Calculations on KTl₂InF₄ (space group Pm, No. 6) with PBEsol (remark: doubtful) yield a lattice constant c of 5.861 Å.
With PBEsol+SOC, we obtain for EuAgSF (space group P4/nmm) a total magnetic moment per atom of 1.72 Bohr magnetons per atom.
With LDA, we obtain for γ-Si₃N₄ (+2.4% uniaxial strain along [001]) a volume per atom of 8.3 Å3/atom. In the lab, unstrained Si3N4 (P63/m) shows a volume of 10.39 Å³/atom (150 K, diffraction).
With DD-RSH-CAM, we obtain for ScAlN₂ (space group Pmmn, No. 59) a calculated minimum direct band gap of 2.303 eV.